compound & symmetry & case & theory & result & measured \\
\hline
RbAgO$_2$ & No. 15 & - & vdW-DF-C09 & calculated lowest direct band-gap energy E$_{dir}$ 1.488 eV & - \\
MoSSe & No. 51 & - & r²SCAN+D3(BJ) & calculated lowest direct band-gap energy E$_{dir}$ 1.415 eV & - \\
Sr$_4$SbBr$_5$ & No. 12 & (010) face, thickness t = 9.2 Å & hybrid DFT (HSE06) & calculated lowest direct band-gap energy E$_{dir}$ 1.693 eV & - \\
La$_2$GaN$_3$ & No. 15 & - & HISS & calculated lowest direct band-gap energy E$_{dir}$ 3.234 eV & - \\
MgCd$_5$Te$_6$ & No. 8 & (010) face, thickness t = 6.9 Å & DFT (r2SCAN) & calculated lowest direct band-gap energy E$_{dir}$ 2.095 eV & - \\
Rb$_2$O & - & (10$\bar{1}$0) slab, slab thickness of about 14 Å & hybrid DFT (HSE06) & calculated lowest direct band-gap energy E$_{dir}$ 0.917 eV & - \\
CsAgCl2 & P4/nmm & - & hybrid DFT (HSE06) & calculated lowest direct band-gap energy E$_{dir}$ 4.000 eV & - \\
Ga$_2$Al$_3$As$_4$Sb & No. 44 & (010) face, thickness t = 4.1 Å & DFT (r2SCAN) & calculated lowest direct band-gap energy E$_{dir}$ 1.490 eV & - \\
Li4SSe & P4/mmm & (101) surface, 13.4 Å film & hybrid DFT (HSE06) & calculated lowest direct band-gap energy E$_{dir}$ 4.142 eV & - \\
Pb$_3$S$_2$I$_2$ & No. 12 & (001) face, thickness t = 16.2 Å & WC & calculated lowest direct band-gap energy E$_{dir}$ 1.510 eV & - \\
ScAg$_2$InO$_4$ & No. 164 & (10$\bar{1}$0) face, thickness t = 14.0 Å & hybrid DFT (HSE06) & calculated lowest direct band-gap energy E$_{dir}$ 2.535 eV & - \\
Hf$_2$PtSe$_4$Te$_2$ & No. 8 & 2D slab, 2-layer stack & HISS & calculated lowest direct band-gap energy E$_{dir}$ 1.018 eV & - \\
BiAsSe$_3$ & No. 160 & 2D slab, 1 layer thick & DFT (r2SCAN) & calculated lowest direct band-gap energy E$_{dir}$ 1.383 eV & - \\
NaNiO$_2$ & No. 59 & (010) face, thickness t = 9.0 Å & hybrid DFT (HSE06) & calculated lowest direct band-gap energy E$_{dir}$ 1.088 eV & - \\
CaBiS$_2$Br & No. 12 & (100) face, thickness t = 13.2 Å & hybrid DFT (HSE06) & calculated lowest direct band-gap energy E$_{dir}$ 2.073 eV & - \\
Al$_2$B$_2$P$_3$As & No. 156 & (11$\bar{2}$0) face, thickness t = 8.8 Å & hybrid DFT (HSE06) & calculated lowest direct band-gap energy E$_{dir}$ 1.607 eV & - \\
Rb$_2$HfF$_6$ & No. 164 & (11$\bar{2}$0) face, thickness t = 9.1 Å & N12-SX & calculated lowest direct band-gap energy E$_{dir}$ 7.951 eV & - \\
InGa2As2Sb & I-4m2 & (100) surface, 10.5 Å film & HSE12 & calculated lowest direct band-gap energy E$_{dir}$ 1.282 eV & - \\
Mg$_2$ZnS$_2$Se & No. 36 & (110) face, thickness t = 18.0 Å & hybrid DFT (HSE06) & calculated lowest direct band-gap energy E$_{dir}$ 3.892 eV & - \\
GaSF & No. 58 & 2D slab, 2-layer stack & HSE06+D3 & calculated lowest direct band-gap energy E$_{dir}$ 4.947 eV & - \\
Cd$_2$Zn$_2$Se$_3$Te & No. 160 & (11$\bar{2}$0) face, thickness t = 4.2 Å & DFT-PBEsol & calculated lowest direct band-gap energy E$_{dir}$ 2.030 eV & - \\
InGaTe2 & P-3m1 & sheet, 3 layers & HSE06+D3 & calculated lowest direct band-gap energy E$_{dir}$ 1.432 eV & - \\
Ge$_2$STe & No. 11 & - & HSEsol+SOC & calculated lowest direct band-gap energy E$_{dir}$ 1.098 eV & - \\
Rb2AuCuTe2 & C2/m & (100) surface, 8.0 Å film & hybrid DFT (HSE06) & calculated lowest direct band-gap energy E$_{dir}$ 2.325 eV & - \\
Ga$_4$AlN$_2$As$_3$ & No. 160 & (11$\bar{2}$0) face, thickness t = 7.3 Å & hybrid DFT (HSE06) & calculated lowest direct band-gap energy E$_{dir}$ 1.809 eV & - \\
α-Rb$_2$Te & - & (110) face, thickness t = 9.4 Å & HSE12s+SOC & calculated lowest direct band-gap energy E$_{dir}$ 2.018 eV & - \\
GaAl4N5 & I-4 & (100) surface, 13.9 Å film & rev-vdW-DF2 & calculated lowest direct band-gap energy E$_{dir}$ 0.982 eV & - \\
In$_4$GaAsSb$_4$ & No. 119 & (100) face, thickness t = 9.0 Å & hybrid DFT (HSE06) & calculated lowest direct band-gap energy E$_{dir}$ 1.138 eV & - \\
BiSBr & No. 11 & 2D slab, 5-layer stack & HISS & calculated lowest direct band-gap energy E$_{dir}$ 2.849 eV; harmonic mean of the directional hole effective masses 1.292 m0 & BiSBr (Pnma): smallest direct gap 2.03 eV (film, photothermal deflection spectroscopy) \\
ceria (CeO$_2$) & - & (111) face, thickness t = 12.5 Å & HSEsol & calculated lowest direct band-gap energy E$_{dir}$ 3.645 eV & bulk CeO2 (fluorite, Fm-3m): smallest direct gap 3.37 eV (powder, diffuse reflectance) \\
NaPSe$_3$ & No. 12 & (010) face, thickness t = 11.5 Å & hybrid DFT (HSE06) & calculated lowest direct band-gap energy E$_{dir}$ 2.257 eV & - \\
InBP$_2$ & No. 160 & - & hybrid DFT (HSE06) & calculated lowest direct band-gap energy E$_{dir}$ 0.518 eV & - \\